First-principles data

Compound  Space group  System  experimental value  Method  Atomic volume [Å³ per atom]
CaCo₂O₆  P3̄1m, No. 162  +1.5% uniaxial strain parallel to [112̄0]  -  r2SCAN  11
Hg₃In₃As₂PSe₃  Cm, No. 8  +3% (010) biaxial strain  -  PET-MAD-S 1.6 (machine-learned potential)  29
InGa₂BAs₃P  Cm, No. 8  -  -  HSEsol+SOC  20
ordered Ge₁.₅Si₁.₅C  Pmm2, No. 25  at 1.5 gigapascals  -  HSE06  16
cubic Cs₂HfBr₆  -  -  -  PET-MAD-S 1.6 (machine-learned potential)  36
Y₂CoGe  Amm2, No. 38  -  -  PBEsol  21
MgZnSSe  Pmm2  -  -  r2SCAN  23
MnReRh₄Al₆  I4/mmm, No. 139  -  -  PBEsol  13
Ir₃Au  Cmmm, No. 65  -  -  r2SCAN  15
LaCu₂Ga₃  P6/mmm, No. 191  +0.8% (101̄0) biaxial strain  -  r2SCAN  17
Tl₂PdF₃Br  Amm2, No. 38  -  -  SevenNet-l3i5 (machine-learned potential)  24
ordered Mg₀.₈Zn₀.₂O  R3̄m, No. 166  at 6 gigapascals  -  r2SCAN  9
Hf₂S  P6₃/mmc, No. 194  -  -  PET-OMAD-S (machine-learned potential)  19
Nb2TaMo3  P4mm  -  -  HSE06  17
In₅P₂As₂Sb  Cm, No. 8  +0.8% uniaxial strain parallel to [100]  -  r²SCAN+D3(BJ)-ATM  28
SC16 AlAs  -  -  AlAs (F-43m): volume 22.67 Å³/atom (diffraction)  PET-MAD-S 1.6+D3(BJ) (machine-learned potential)  21